Computed values

Formula & Space group & Functional & Mean atomic volume [Å3/atom] & lab value \\
\hline
Ca₂IrMnO₆ & P2₁/c & r2SCAN+U & 11.3 & - \\
BaF₆Rh & R3̄ & r²SCAN & 15.9 & - \\
Ba₂Bi₄In₂La & C2/m & r2SCAN+rVV10 & 36.5 & - \\
Np3O7F & Cmmm & r2SCAN+U & 15.3 & - \\
BrO₂RaSb & Cmcm & r²SCAN & 23.9 & - \\
TaZr₂ & C2/m & r²SCAN & 21.6 & - \\
Cl₉In₅ & R3̄c & r2SCAN+rVV10 & 26.8 & volume = 28.01 Å³/atom (diffraction) \\
CuS₃TeTl & Cmcm & r²SCAN & 22.7 & - \\
Ba₂Ge₄IrRh₃ & P4̄m2 & r²SCAN & 21.4 & - \\
Ba₂GdO₆Ta & C2/m & r²SCAN & 15.4 & - \\
PdRuSb₂Ti₂ & I4̄2d & r²SCAN & 19.3 & - \\
Fe₃W & Fm3̄m & r²SCAN & 12.5 & - \\
As₂La₂O₂PdRh & P4̄m2 & r²SCAN & 18.6 & - \\
SrMgPd & Pnma & r²SCAN & 24.9 & - \\
Nb₂O₁₅Pb₂Se₄ & C2/c & r²SCAN & 15.7 & volume = 15.45 Å³/atom (293 K, diffraction) \\
As₂SSe₃Sn₆ & C2/m & r2SCAN+rVV10 & 25.1 & - \\
TbCu3Fe4O12 & Im-3 & r2SCAN+U & 10.0 & volume = 10.00 Å³/atom (100 K, diffraction) \\
HgIn2Se3 & C2/m & r2SCAN+rVV10 & 31.2 & - \\
Ba₂GeLi₄Si & Pmm2 & r²SCAN & 24.9 & - \\
AlHfPd₁₄ & P4/mmm & r²SCAN & 15.1 & - \\
PdTeTl & C2/m & r2SCAN+rVV10 & 26.7 & - \\
YRuPtGe2 & I-4m2 & r²SCAN & 17.7 & - \\
CoSiTb & P4/nmm & r²SCAN & 17.6 & - \\
ordered CaAs₀.₅P₀.₅ & R3m & r2SCAN+rVV10 & 25.2 & - \\
BaSrH2Se & Cmcm & r²SCAN & 23.8 & - \\
BaGaNO & Pca2₁ & r²SCAN & 16.2 & - \\
Tl4SrMn3F12 & Im-3m & r2SCAN+U & 16.6 & - \\
Y4SnGe2 & I-42d & r²SCAN & 26.1 & - \\
GaPd₆Sn₂ & P6̄2m & r²SCAN & 16.3 & - \\
C13H13NO3S & P-1 & r2SCAN+rVV10 & 9.4 & - \\
CaCuLaPt & Amm2 & r²SCAN & 24.3 & - \\
CuGaIrMn & F4̄3m & r²SCAN & 13.4 & - \\